V6MoFe (space group P4/mmm) by DFT-r2SCAN => a 4.180 Å, lattice constant c 5.971 Å, density 7.282 g/cm3, avg. NN distance rNN 2.554 Å, minimum Mo–neighbor distance d_min 2.598 Å
TaLaBa2O6 (space group R-3), uniaxial strain ε = +0.75% along [1-100] by AM05 (remark: doubtful) => me* 0.75 m0
Mn2CoGe (space group P4/mmm) by DFT-HSE06 (remark: doubtful: it relaxed to a cell whose proportions differ from the given one's by over 8%) => minimum optical phonon frequency ω_min at the Γ point (imaginary modes negative) 145.7 cm-1
Mo2WTaC4 (space group P3m1), at p = 1.5 GPa by LAK => calculated band gap 0.00 eV
InCuAu2 (space group P4/mmm) by MACE-MPA-0 (machine-learned potential) => minimum optical phonon frequency ω_min at the Γ point (imaginary modes negative) 40.78 cm-1
Al2AgCuS2Te2 (space group P1), ordered, space group P1, 58% unlike pairs by DFT-r2SCAN => relative energy taking the P1 atomic ordering with 67% unlike-species pairs as zero 16.55 meV/atom
MnCl2 (space group P4/nbm) by DFT-HSE06 (remark: doubtful: differences from other cells or methods may come from unequal k-meshes, smearings or other settings) => maximum site-projected spin moment 4.698 μB
Cd3Sn3STe5 (space group Cm) by AM05 (remark: doubtful: it includes the strain energy of another functional's geometry) => ΔEf -0.28 eV atom⁻¹
Cu2B2S3Se (space group P1) by PBEsol+D3(BJ) (remark: doubtful: it includes the strain energy of another functional's geometry) => relative energy taking the C2 atomic ordering with 50% unlike-species pairs as zero 3.130 meV/atom
Ga2Se3 (space group P61), -0.5% biaxial strain parallel to (10-10) by DFT-r2SCAN => me* 0.18 m0
SnIn2Cu3 (space group Amm2) by DFT-r2SCAN => a 4.221 Å, b lattice parameter 4.223 Å, lattice constant c 12.29 Å, density 8.172 g/cm3, avg. NN distance rNN 2.645 Å
Cu3PSe4 (space group Pmn21) by PBE0-1/3 => calculated minimum vertical band gap 2.418 eV; vs experiment: band gap = 1.35 eV (optical band gap)